Calculated properties

- Y4AsS3 (I4/mmm): PBEsol lowest optical phonon at the zone centre (negative if imaginary) 95.67 cm⁻¹, resistivity from phonons at 300 K (in the basal plane) 19.11 μΩ cm, resistivity from phonons at 300 K (along c) 20.74 μΩ cm, electron-phonon coupling constant λ 0.437, electrons' mean free path at 300 K 6.651 nm
- Ta2HfSi6 (C222): PBEsol formation energy -0.60 eV per atom
- Ru2CuAl3 (Cmmm), under 2.5 GPa pressure: PET-OMAD-S (machine-learned potential) lowest optical phonon at the zone centre (negative if imaginary) 141.0 cm⁻¹
- Cs4RbCuO2Se (P4/mmm): DD-r2SCANH+SOC calculated smallest direct gap 3.290 eV
- MgHg3ZnTe5 (R3m): PET-OMat-S (machine-learned potential) shear modulus (Hill average) 14.61 GPa, Young's modulus (Hill average) 38.31 GPa, elastic constant C11 56.49 GPa, elastic constant C12 23.00 GPa, elastic constant C13 20.99 GPa, elastic constant C33 61.71 GPa
- SrMg2P2 (P-3m1): PBEsol calculated smallest direct gap 2.171 eV
- SrCaZnAs2 (Cmc2_1), +1.6% equibiaxial strain in (100), other strain components zero: PET-OMAD-S (machine-learned potential) lowest optical phonon at the zone centre (negative if imaginary) 75.81 cm⁻¹
- CaTlSbBr2Cl4 (C2): HSE06 (remark: doubtful: it includes the strain energy of another functional's geometry) energy of mixing from CaTlSbCl6 and CaTlSbBr6 in the P312 structure 0.144 meV/atom
- Ni2ZrTiO6 (R3): HSE06 calculated band gap 4.29 eV
- Sr2SI2 (P-3m1): rVV10 hole mass (harmonic mean over directions) 0.641 m_e, shear modulus (Hill average) 11.28 GPa, Young's modulus (Hill average) 28.97 GPa, elastic constant C11 44.81 GPa, elastic constant C12 14.73 GPa
- In4AsPSb2 (I-4), +2% uniaxial strain along [001]: r²SCAN lattice constant a 6.243 Å, lattice constant c 12.76 Å, density 5.402 g/cm³, mean distance to the nearest neighbour 2.658 Å, shortest distance from P to its first shell of neighbours 2.589 Å, longest distance from P to its first shell of neighbours 2.589 Å
- YTl2BiSeS3 (Pm): PBEsol (remark: doubtful) mean electronic relative permittivity 11.13, long-wavelength refractive index (mean over directions) 3.337
- Na2PdF6 (P-3m1), under 5 GPa pressure: r²SCAN volume 11.1 Å³ per atom
- Ga2STe2 (Imm2), at 2 GPa: PBEsol volume 26.2 Å³ per atom
- KCaCO3F (P-6m2): RPA@r2SCAN formation energy -2.61 eV per atom
- AsOF (P-1), under 8 GPa pressure: DD-RSH-CAM calculated band gap 6.14 eV
- Cs2RbNa3As2 (R-3m): SevenNet-l3i5 (machine-learned potential) elastic constant C44 5.75 GPa, highest zone-centre vibration of the computed cell 237.4 cm⁻¹, Poisson's ratio (Hill average) 0.317, longitudinal speed of sound in a polycrystal 2.517 km/s, transverse speed of sound in a polycrystal 1.304 km/s, elastic Debye temperature 126.6 K
- RbAgZnS2 (C2/c): PBEsol calculated band gap 1.12 eV; vs measured: RbAgZnS2 (alloy, I4/mmm): band gap 2.05 eV (UV-vis diffuse reflectance)
- ScRuGa (Cmcm): r2SCAN+SOC formation energy -0.61 eV per atom
- InGaO3 (R32): HSE06 calculated band gap 3.37 eV; vs measured: InGaO3 (β-Ga2O3 type, C2/m): band gap 3.3 eV (approximate)
- Ta2Ni (Fmmm): PBEsol+DMFT largest lasting moment of a d shell in the paramagnet 0.065 μB, largest instantaneous moment of a d shell 1.044 μB, mass enhancement of the quasiparticles 1.093
- Y6SnGeC2 (Fm-3m): HISS bulk modulus 91 GPa
- CaPtGe (Imm2), under 4.5 GPa pressure: optB88-vdW density of states within about 0.2 eV of the Fermi level 0.360 states/eV per atom
- Mg2Si2PSb3 (C2): LAK electron effective mass 0.34 electron masses